DFT results

PtSi₂Ti in Pm, uniaxial strain ε = +2% along [100] by PET-OMAD-S (machine-learned potential) -> energy relative to the unstrained cell 2.175 meV/atom, uniaxial stress, positive in tension 1.884 GPa
VWN2 in Pmn21 by rev-vdW-DF2 -> theoretical band gap 0.00 eV
NiTe₂Zr₆ in P6̄2m, biaxially strained by +1.2% in the (0001) plane by GGA-PBEsol -> lattice constant a 7.737 Å, lattice constant c 3.626 Å, density 7.609 g/cm³, mean distance to the nearest neighbour 2.801 Å, shortest distance from Zr to its first shell of neighbours 2.594 Å, longest distance from Zr to its first shell of neighbours 3.284 Å
ordered Hf₀.₇₅Ti₀.₂₅Se₂ in C2/m by vdW-DF-cx -> volume 23.7 Å³/atom
AgCuIn in I4mm, uniaxial strain ε = -0.5% along [001] by MACE-MPA-0 (machine-learned potential) -> volume 17.4 Å³/atom
CoCu₅Ni₄ in P6̄m2, biaxially strained by -1.5% in the (0001) plane by PET-MAD-S 1.6 (machine-learned potential) -> volume 10.6 Å³/atom
ordered Sc₀.₅Ga₀.₅N in P4/mmm, keeping the ScAlN₂ lattice by PET-OMat-S (machine-learned potential) -> elastic constant C44 144.2 GPa
rock-salt lithium fluoride, biaxially strained by +0.5% in the (001) plane by GGA-PBE (remark: without LO-TO splitting) -> highest zone-center phonon 285 cm-1 [experimental value: unstrained LiF (Fm-3m): highest zone-centre phonon = 305.2 cm⁻¹]
L21 AlFe₂V, biaxially strained by +1% in the (110) plane by GGA-PBE -> density 6.643 g/cm³, mean distance to the nearest neighbour 2.473 Å, shortest distance from Fe to its first shell of neighbours 2.472 Å, longest distance from Fe to its first shell of neighbours 2.503 Å, strain normal to the (110) plane -0.630 %
MoTa₂W₂ in I4mm by GGA-PBE -> volume 16.8 Å³/atom
LiNaS in P6₃/mmc by r²SCAN -> shear modulus (Hill average) 24.68 GPa, Young's modulus (Hill average) 59.78 GPa, elastic constant C11 88.55 GPa, elastic constant C12 28.83 GPa, elastic constant C13 19.48 GPa
iron trigallide in P4₂/mnm, biaxially strained by +1.2% in the (001) plane by PBE0 -> theoretical smallest direct gap 2.032 eV
LiMg in P4/mmm, on the lattice of LiBi by revPBE -> density of states within about 0.2 eV of the Fermi level 0.448 states/eV per atom, Drude plasma energy (mean over directions) 6.732 eV, Drude plasma energy (in the basal plane) 6.858 eV, Drude plasma energy (along c) 6.471 eV, resistivity times mean free path, ρλ (mean over directions) 10.91 10⁻¹⁶ Ω m², resistivity times mean free path, ρλ (in the basal plane) 10.52 10⁻¹⁶ Ω m²
Sr2LaRuO6 in R-3 by LAK -> magnetic moment 0.30 μB/atom
AlGa₂NSb₂ in I4̄m2, biaxially strained by +2% in the (110) plane by GGA-PBE -> volume 23.3 Å³/atom
Sn2Ge5Si5 in P3m1, +3% uniaxial strain along [11-20] by GFN1-xTB (tight binding) -> volume 24.8 Å³/atom